Simulation summary

Task: estimate the r2SCAN result for Cu6GaSn (P-6m2) (1 + 1 superlattice).
Answer: average DOS within approximately ±0.4 eV of the Fermi level 0.297 states/eV per atom

Q: What does MACE-MPA-0 (machine-learned potential) give for ordered TiMo0.5W0.5C (P3m1) (1 + 1 superlattice)?
A: The elastic tensor component C44 is 46.66 GPa.

Task: estimate the PET-MAD-S 1.6 (machine-learned potential) result for B1 calcium selenide.
Answer: average volume per atom 26 Å^3/atom

Task: estimate the PBE+rVV10L result for a freestanding sheet of ZrS2 (zirconium disulfide) (two layers, parallel, S over a deeper S).
Answer: electron affinity 5.4 eV

Task: estimate the SevenNet-l3i5 (machine-learned potential) result for NbO2F (P4/mmm).
Answer: enthalpy of formation -2.6 eV atom⁻¹

Task: estimate the LDA result for Pb2Si2CGe3 (Pmm2).
Answer: average DOS within approximately ±0.4 eV of the Fermi level 0.307 states/eV per atom

Q: What does PBEsol give for Sc2O3 (scandium oxide) (P-3m1)?
A: The CBM effective mass is 0.92 m₀.

Task: estimate the PBE+D3(BJ) result for a freestanding sheet of ordered In0.5Ga0.5Se0.5Te0.5 (two layers, turned 180°, Se over In) (remark: doubtful).
Answer: ionization energy 4.8 eV

Task: estimate the SevenNet-0 (machine-learned potential) result for ordered Hf0.5Zr0.5SnO4 (P21) (2 + 2 superlattice).
Answer: VRH shear modulus G 82.38 GPa, Hill-averaged Young's modulus 214.3 GPa, ν_VRH 0.300, aggregate compressional wave velocity V_P 6.499 km/s, polycrystalline transverse sound velocity 3.471 km/s and elastic Debye temperature θ_D 492.8 K

Task: estimate the PBEsol result for ordered PdSi0.5Ge0.5 (Pmc21) (1 + 1 superlattice).
Answer: average DOS within approximately ±0.4 eV of the Fermi level 0.262 states/eV per atom

Q: What does PBE give for Co2Ni2CuPd (P3m1) (1 + 1 superlattice)?
A: The enthalpy of formation is 0.1 eV atom⁻¹.

Task: estimate the PBEsol result for Si6GeCSn4 (P-4m2) (1 + 1 superlattice).
Answer: average volume per atom 23 Å^3/atom

Task: estimate the PBEsol result for MnCoSi (P63/mmc).
Answer: average DOS within approximately ±0.4 eV of the Fermi level 0.802 states/eV per atom, near-E_F spin polarization -18.27 % and maximum local spin moment 2.122 Bohr magnetons
In experiments on MnCoSi (Pnma), the ordered moment is 2.2 μB (for Mn, roughly, in the non-collinear state).

Task: estimate the r2SCAN+rVV10 result for a sheet of WS2 (two layers, turned 180°, S over W).
Answer: interlayer binding energy E_b of the two sheets 0.342 J/m²

Task: estimate the PBEsol+D3(BJ) result for cubic AlLaO3 (remark: doubtful).
Answer: hole effective mass m_h* harmonically averaged over directions 0.878 m₀

Q: What does PBEsol give for Sc2InGaAl2N6 (P4mm) (1 + 1 superlattice)?
A: The enthalpy of formation is -1.0 eV atom⁻¹.

Q: What does PBEsol give for TaRuRhCo (Pmmm)?
A: The average DOS within approximately ±0.4 eV of the Fermi level is 0.905 states/eV per atom.

Q: What does PBE+D3 give for a freestanding sheet of ordered In0.5Ga0.5Se (two layers, turned 180°, Se over Se) (remark: doubtful)?
A: The ionization energy is 5.5 eV.

Task: estimate the r2SCAN result for InMnO3 (P63/mmc) (remark: not the ground state).
Answer: total magnetic moment per atom 0.8 Bohr magnetons per atom

Task: estimate the rev-vdW-DF2 result for LuAuSn (P63mc).
Answer: calculated electronic band gap 0.0 eV

Task: estimate the LDA result for a freestanding sheet of PbSe (lead selenide) (two layers, turned 180°, Pb over Pb) (remark: doubtful).
Answer: electron affinity 5.7 eV

Task: estimate the Stillinger-Weber (force field) result for ordered Cd0.75Hg0.25Se0.25S0.25Te0.5 (P3m1) (1 + 1 superlattice).
Answer: average volume per atom 30 Å^3/atom

Q: What does r2SCAN give for HfZrO4 (Pc) (remark: doubtful: it includes the strain energy of another functional's geometry)?
A: The enthalpy of formation is -3.9 eV atom⁻¹.

Task: estimate the PBE result for ordered Ta0.5Nb0.5MoAs2 (Pm) (1 + 1 superlattice).
Answer: mean nearest-neighbour (NN) distance of niobium for a coordination number of 6 2.675 Å and mean nearest-neighbour (NN) distance of tantalum for a coordination number of 6 2.674 Å

Task: estimate the PBEsol result for InI (indium(I) iodide) (Cmcm) (remark: doubtful).
Answer: one-third of the trace of the high-frequency dielectric tensor 11.25 and n_avg (long-wavelength limit, mean over directions) 3.355
In the lab, it shows an electronic permittivity of 7.7.

Task: estimate the PBEsol result for BaPbTi2O6 (Pmc21) (2 + 2 superlattice).
Answer: calculated electronic band gap 2.1 eV

Task: estimate the GFN1-xTB (tight binding) result for ordered MoS1.5Se0.5 (P3m1) (remark: doubtful: it relaxed to a cell whose proportions differ from the given one's by over 8%).
Answer: CBM effective mass 0.81 m₀

Task: estimate the r2SCAN result for Li2BrCl (P-3m1) (3 + 3 superlattice).
Answer: average volume per atom 19 Å^3/atom

Task: estimate the PBE result for WMoCo3Ni3 (P3m1) (2 + 2 superlattice).
Answer: crystal density 11.21 g/cm3, average distance from each atom to its closest neighbor 2.511 Å, unit-cell parameter a 5.106 Å, c-axis lattice parameter 8.300 Å, mean nearest-neighbour (NN) distance of cobalt for a coordination number of 12 2.536 Å and mean nearest-neighbour (NN) distance of nickel for a coordination number of 12 2.559 Å

Q: What does r2SCAN give for ZrWSn2Se8 (C2/m)?
A: The crystal density is 5.931 g/cm3, the average distance from each atom to its closest neighbor is 2.615 Å, the unit-cell parameter a is 13.25 Å, the unit-cell parameter b is 7.782 Å, the c-axis lattice parameter is 7.427 Å and the conventional unit cell angle β is 123.2 degrees.

Task: estimate the PBEsol result for Co3N (P6322).
Answer: crystal density 8.588 g/cm3, average distance from each atom to its closest neighbor 1.848 Å, unit-cell parameter a 4.464 Å, c-axis lattice parameter 4.275 Å and mean nearest-neighbour (NN) distance of cobalt for a coordination number of 2 1.848 Å
In experiments on Co3N (hexagonal close-packed), the density is 7.92 g/cm³.

Task: estimate the PBE result for BaSrNbTiO6 (P4mm) (1 + 1 superlattice) (remark: doubtful: it includes the strain energy of another functional's geometry).
Answer: enthalpy of formation -3.0 eV atom⁻¹